Simulation summary

Task: estimate the r2SCAN result for AcCo2Ge2 (space group #139).
Answer: mean atomic volume 18.6 Å3/atom

Task: estimate the r2SCAN+rVV10 result for TlOCl (space group #129).
Answer: mean atomic volume 16.9 Å3/atom

Q: What does r2SCAN+U give for CoMnSbO6 (space group #5)?
A: The mean atomic volume is 10.3 Å3/atom.

Q: What does r2SCAN give for TiVCo2As2 (space group P-4m2)?
A: The mean atomic volume is 14.2 Å3/atom.

Q: What does r2SCAN give for Ba2CuAs (space group #166)?
A: The mean atomic volume is 38.2 Å3/atom.

Q: What does r2SCAN+rVV10 give for TlI (space group #225)?
A: The mean atomic volume is 42.0 Å3/atom.
As measured, TlI (Pm-3m) has a volume of 36.99 Å³/atom (diffraction).

Task: estimate the r2SCAN result for VMoOsRh (space group #10).
Answer: mean atomic volume 14.1 Å3/atom

Task: estimate the r2SCAN+rVV10 result for Ag5Ga5Te6S4 (space group #122).
Answer: mean atomic volume 26.1 Å3/atom

Q: What does r2SCAN give for Y2ZrSe5 (space group #62)?
A: The mean atomic volume is 23.5 Å3/atom.

Q: What does r2SCAN give for CaMgSi2O6 diopside?
A: The mean atomic volume is 11.0 Å3/atom.
When CaMgSi2O6 (C2/c) is measured, the volume is 10.98 Å³/atom (diffraction).

Q: What does r2SCAN+rVV10 give for Ag3ICl2 (space group #63)?
A: The mean atomic volume is 23.4 Å3/atom.

Task: estimate the PBE result for YRe4Si2 (space group #65).
Answer: mean atomic volume 16.7 Å3/atom

Q: What does r2SCAN give for Ca2MgH6 (space group #225)?
A: The mean atomic volume is 10.8 Å3/atom.

Q: What does r2SCAN give for ZnS (space group #62)?
A: The mean atomic volume is 21.2 Å3/atom.
As measured, ZnS (4-layer polytype, P63mc) has a volume of 19.81 Å³/atom (diffraction).

Task: estimate the r2SCAN result for La2RuRhGe2 (space group P-4m2).
Answer: mean atomic volume 22.1 Å3/atom

Task: estimate the r2SCAN result for Ca2YPd (space group Pnma).
Answer: mean atomic volume 30.4 Å3/atom

Q: What does r2SCAN give for Ni2TlP2 (space group #139)?
A: The mean atomic volume is 18.3 Å3/atom.

Task: estimate the r2SCAN+rVV10 result for B4O5S (space group #11).
Answer: mean atomic volume 12.2 Å3/atom

Q: What does r2SCAN give for Tl3AsSe4 (space group R3m)?
A: The mean atomic volume is 29.9 Å3/atom.

Q: What does rev-vdW-DF2 give for TiTeS (space group P3m1)?
A: The mean atomic volume is 23.5 Å3/atom.

Task: estimate the r2SCAN+rVV10 result for NaAlTe2 (space group #140).
Answer: mean atomic volume 28.7 Å3/atom

Q: What does r2SCAN give for Ti6Sn2C5 (space group R-3m)?
A: The mean atomic volume is 12.8 Å3/atom.

Task: estimate the r2SCAN result for NdVO4 (space group I41/amd).
Answer: mean atomic volume 14.5 Å3/atom
Experiment gives NdVO4 (I41/amd) a volume of 14.39 Å³/atom (diffraction).

Q: What does r2SCAN+rVV10 give for Li3TaO4 (space group #13)?
A: The mean atomic volume is 9.2 Å3/atom.
When it is measured, the volume is 9.40 Å³/atom (diffraction).